DFT results

Calculations on GeSi2O6 (C2) with HSE06@PBE yield a calculated band gap of 6.68 eV.

With r2SCAN meta-GGA, we obtain for Ba2SrTi3O9 (P4mm) a calculated band gap of 2.32 eV.

Calculations on a two-dimensional structure of NbWMo2S5Se3 with vdW-DF-cx yield a calculated band gap of 0.00 eV.

With optB88-vdW, we obtain for ZrMoP2 (Imm2) (+0.5% uniaxial strain along [001]) a calculated band gap of 0.00 eV.

With RPBE, we obtain for BaCaF2Cl2 (R-3m) (at 4 GPa) a calculated band gap of 3.28 eV.

Calculations on V2O2Se (I4/mmm) with PW91 yield a calculated band gap of 0.00 eV.

With r2SCAN meta-GGA, we obtain for TaW3GeSi7 (Cm) (+4.5% axial strain in the [010] direction) a calculated band gap of 0.00 eV.

With GW (G0W0@PBE), we obtain for cubic CdS (F-43m) a calculated band gap of 1.93 eV. Experimentally, it has a band gap of 2.4 eV (sphalerite).

With HSE06@PBE, we obtain for ordered GaTe0.5Se0.5 (R3m) (biaxially strained by -1% in the (0001) plane) a calculated band gap of 0.89 eV. Experimentally, GaTe0.5Se0.5 (alloy, monoclinic, C2/m) has a band gap of 1.8 eV (nanostructure, photoluminescence).

With DFT (PBEsol), we obtain for Co3NiC2 (Pm) (biaxially strained by -2.4% in the (001) plane) a calculated band gap of 0.00 eV.

With GFN1-xTB (tight binding), we obtain for Si2CGe (R3m) (-0.8% biaxial strain in the (0001) plane) a calculated band gap of 0.00 eV.

With HSE06@PBE, we obtain for HfF2I2 (Cmmm) a calculated band gap of 2.73 eV.

With HSE06 hybrid DFT, we obtain for half-Heusler TaFeSb (remark: doubtful: the differences between the cells may be largely numerical noise or rounding) a calculated band gap of 1.60 eV. Experiment gives it a band gap of 0.53 eV (room-temperature FTIR reflectance).

With optB86b-vdW, we obtain for ThPt5 (P6/mmm) a calculated band gap of 0.00 eV. Experiment gives ThPt5 (phase not stated) a band gap of 0 eV (a metal, no gap).

With HSE06@PBE, we obtain for ordered Sn0.5Si0.5O2 (C2) a calculated band gap of 4.82 eV.

Calculations on CoFe (I41/amd) with DFT (PBEsol) yield a calculated band gap of 0.00 eV. Experiment gives CoFe (phase not stated) a band gap of 0 eV (metallic, no gap).

With r2SCAN meta-GGA, we obtain for W2CoPt (Pmm2) a calculated band gap of 0.00 eV.

With r2SCAN meta-GGA, we obtain for La2Sb2TeSe (P21/m) (at 3 gigapascals) a calculated band gap of 0.00 eV.

Calculations on CdO (P3221) (on the lattice of HgO) with PBE+D3(BJ) (remark: doubtful) yield a calculated band gap of 0.00 eV. Experimentally, unstrained CdO (Fm-3m) has an optical gap of 2.5 eV.

Calculations on ordered GeSe0.5Te0.5 (Pmn21) (+3.38% shear, axes [001] and [010]) with HSE06@PBE yield a calculated band gap of 0.75 eV.

Calculations on FePb2TaO6 (Fm-3m) with HSE03 (remark: not the ground state) yield a calculated band gap of 2.51 eV.

Calculations on a two-dimensional structure of GaSe with HSE06@PBE yield a calculated band gap of 2.59 eV.

Calculations on Ga3ScO6 (R3) with SCAN yield a calculated band gap of 3.58 eV.

With PBE0, we obtain for wurtzite Si0.5Ge0.5 (P63mc) a calculated band gap of 1.67 eV. Measurements on Si0.5Ge0.5 (alloy, amorphous) find an optical gap of 1.43 eV (film, hydrogenated a-Si,Ge:H, about 50 at.% Ge, magnetron sputtered, Tauc plot).

With HSE06@PBE, we obtain for HfZr2O6 (P-3m1) (at 2 GPa) a calculated band gap of 5.42 eV.

Calculations on ordered CdS0.1Se0.9 (Cm) with DFT (PBEsol) yield a calculated band gap of 0.50 eV.

Calculations on In2Al3P3As2 (R3m) with PW91 yield a calculated band gap of 1.41 eV.

Calculations on CsSnCl2Br (P4/mmm) (biaxially strained by +1% in the (001) plane) with r2SCAN meta-GGA yield a calculated band gap of 0.86 eV. Experiment gives unstrained CsSnCl2Br (alloy, Pm-3m) a band gap of 2.42 eV (diffuse reflectance).

Calculations on TaNbP2 (P-6m2) with revPBE yield a calculated band gap of 0.00 eV.

With DFT (PBEsol), we obtain for BeCd2Se2Te (P3m1) a calculated band gap of 0.95 eV.

With DFT (PBE), we obtain for Rb4TiPtBr12 (P-3m1) (biaxially strained by +1.6% in the (0001) plane) a calculated band gap of 1.37 eV.

Calculations on B2 IrAl (Pm-3m) (at 8 gigapascals) with LDA (VWN) yield a calculated band gap of 0.00 eV.